Calculated properties

We ran vdW-DF-cx on an AgCuS(010) slab [Cmcm] (6.7 Å thick) and found that its ionisation energy is 5.16 eV.
When a Ga3AlP3As(11-20) slab [R3m] (7.8 Å thick) is calculated with DFT-PBE, the ionisation energy is 5.26 eV.
When an isolated sheet of GaS [R-3m] (2-layer stack) is calculated with HSE06@PBE, the ionisation energy is 6.40 eV. Measurements on GaS (P63/mmc) find an ionisation energy of 6.5 eV (ultraviolet photoemission in ultrahigh vacuum).
When a Ge2N2O(010) slab [Cmc21] (5.8 Å thick) is calculated with DFT-PBE, the ionisation energy is 6.41 eV.
We ran DFT-PBEsol on a Mg2LaTaO6(11-20) slab [R-3] (8.4 Å thick) and found that its ionisation energy is 5.57 eV.
When a (10-10) slab of BN (roughly 9 angstroms thick) is calculated with WC, the ionisation energy is 6.41 eV.
When a MgO(110) slab [Fm-3m] (19.3 Å thick) is calculated with r2SCAN+D4, the ionisation energy is 4.83 eV. Measurements on MgO (Fm-3m) find an ionisation energy of 9.1 eV (UPS).
When an isolated sheet of TiSn2S6 [C2/m] (layer count 1) is calculated with PBE+D3(BJ), the ionisation energy is 6.37 eV.
When a SrCaOsH6(110) slab [F-43m] (7.8 Å thick) is calculated with DFT (r2SCAN), the ionisation energy is 4.09 eV.
When an isolated sheet of In2TeSe [P63mc] (3-layer stack) is calculated with r2SCAN+D3(BJ) (remark: doubtful), the ionisation energy is 5.07 eV.
When an Al2NP(100) slab [P-4m2] (8.9 Å thick) is calculated with DFT (r2SCAN), the ionisation energy is 4.91 eV.
We ran hybrid DFT (HSE06) on a ScTaO4(010) slab [P-1] (10.2 Å thick) and found that its ionisation energy is 4.57 eV.
When an isolated sheet of Sn2Ge2SeS7 is calculated with PBE+D3+SOC (remark: doubtful), the ionisation energy is 6.40 eV.
We ran rev-vdW-DF2 on a Pb2SSe(11-20) slab [R-3m] (4.3 Å thick) and found that its ionisation energy is 4.94 eV.
We ran optB88-vdW on an isolated sheet of ZrTiS2Se2 [Pm] (2-layer stack) (remark: doubtful) and found that its ionisation energy is 5.58 eV.
We ran DFT (LDA) on a CsSbO2(001) slab [C2/c] (9.4 Å thick) and found that its ionisation energy is 4.64 eV.
We ran rev-vdW-DF2 on an isolated sheet of HfZrSSe2Te (remark: doubtful) and found that its ionisation energy is 5.00 eV.
When neutral S_W in a sheet of WS2 (36-atom supercell) is calculated with DFT-PBE, the ionisation energy is 5.12 eV.
When an isolated sheet of orthorhombic CrI2 (layer count 1) is calculated with PBE+D3(BJ), the ionisation energy is 4.44 eV.
We ran DFT-PBEsol on a GeSi2N4(010) slab [P21/m] (4.4 Å thick) and found that its ionisation energy is 5.97 eV.
We ran DFT-PBE on an In2GaAlN4(11-20) slab [P3m1] (5.1 Å thick) and found that its ionisation energy is 5.17 eV.
When the (001) surface of rock-salt BaSe [Fm-3m] (13.3 Å film) is calculated with PBE0@PBE, the ionisation energy is 5.23 eV. Experiment gives BaSe (cubic, Fm-3m) an ionisation energy of 4.7 eV (298 K, photoelectric threshold).
We ran DFT-PBE on the (11-20) surface of GaAlN2 [P3m1] (7.9 Å film) and found that its ionisation energy is 5.68 eV.
We ran optB88-vdW on the (10-10) surface of wurtzite AlP [P63mc] (13.4 Å film) and found that its ionisation energy is 5.92 eV.